CuNbO3 [C2/m, monoclinic] by HSE06 => calculated least direct gap 2.25 eV; vs expt.: smallest direct gap = 2.09 eV (powder, diffuse reflectance)
Zr2RhCu [P2_1/m, monoclinic] by r2SCAN+rVV10 => magnetic moment 0.00 μB per atom
Ag2HgSe2 [C2/m, monoclinic], neutral V_Ag defect, Ag-rich by r2SCAN => formation energy 0.94 eV
CuZn2(BC4N4)3(CN)4 [Cm, monoclinic] by r2SCAN+rVV10 => formation energy 0.33 eV per atom
CuAu-I-type GaSb0.5As0.5 by HSE06 => complexity factor of the holes in HSE06 0.7, hole mass in HSE06, in the lightest direction 0.26 mₑ, hole mass in HSE06, in the heaviest direction 0.37 mₑ, least vertical distance from the holes' band to the next, near its edge, in HSE06 0.09 eV, assured complexity factor of the holes in HSE06 0.7, assured density-of-states mass of the holes in HSE06 0.23 mₑ
Ba2CaO3 [P-3m1] by PBE0 => calculated least direct gap 4.54 eV, density 5.41 g/cm³, energy above competing phases 87 meV/atom
GaTa4Te4Se4 [F-43m], (100) surface, slab: large by r2SCAN => adsorption energy of H2O by r2SCAN -0.76 eV
B2 ScRu [Pm-3m], (110) surface by r2SCAN => adsorption energy of F by r2SCAN -2.463 eV
(001)-oriented YCu9Sn2 surface [P4/mbm, tetragonal] by RPBE => adsorption energy of CO by RPBE -0.90 eV
MgCdS2 [I-42d] by r2SCAN+rVV10 => bulk modulus 62 GPa
Bi4MgO8 [P-1, triclinic] by r2SCAN => formation energy -1.38 eV per atom
(112)-oriented Ca2AuGa7 surface [P4mm, tetragonal] by r2SCAN (remark: on the Ga side of (112), next to Ca and Ga) => energy of H2's fragments side by side in r2SCAN -0.07 eV
(111)-oriented quadruple perovskite YCu3V4O12 surface by r2SCAN => surface energy 1.13 J/m²
AgIn3As2Te2 [P-4m2, tetragonal] by r2SCAN => energy of the cheapest swap of two unlike atoms 0.69 eV
ordered HgSe0.25S0.75 [P3_121, trigonal], neutral V_Hg defect, Hg-rich by r2SCAN => formation energy 1.88 eV
BaCaGdNbO6 [P222, orthorhombic] by r2SCAN (remark: the magnetic order is undecided) => magnetic moment 0.70 μB per atom